vdW-DF-C09 gives scandium aluminate (ScAlO₃) (P2₁/m, monoclinic) (remark: doubtful) a hole effective mass mh* harmonically averaged over directions of 2.198 m₀.

PBEsol predicts that zinc-blende gallium nitride (F-43m, cubic) (at a pressure of 12 GPa) has a mean atomic volume of 10.7 Å³ per atom. Experiment gives GaN (P63mc) at ambient pressure a volume of 11.52 Å³/atom (diffraction).

PET-OMat-S+D3(BJ) (machine-learned potential) predicts that CdGa4As4Se (R3m) has a mean atomic volume of 24.0 Å³ per atom.

PET-OMat-S (machine-learned potential) gives kesterite Ag₂ZnSnTe₄ (under biaxial strain of +2.25% in the (001) plane) an energy relative to the unstrained structure of 4.126 meV atom⁻¹ and an average in-plane stress (tensile positive) of 0.866 GPa.

HSE06 gives MgLaAuGe₂ (I-4m2, tetragonal) a computed E_gap of 0.00 eV.

HSE06 predicts that Rh₅Zn (P4/mmm, tetragonal) (under biaxial strain of +2.4% in the (001) plane) (remark: without LO-TO splitting) has a highest phonon wavenumber at q = 0 (without LO–TO splitting) of 233 cm-1.

r²SCAN predicts that RbCuS (P63/mmc) has an E_f of -0.82 eV/atom.

DD-RSH-CAM predicts that BeTe (F-43m) (-1% uniaxial strain along [001]) has a computed minimum direct band gap of 4.583 eV. Experiment gives unstrained BeTe (F-43m) a smallest direct gap of 4.1 eV (298 K).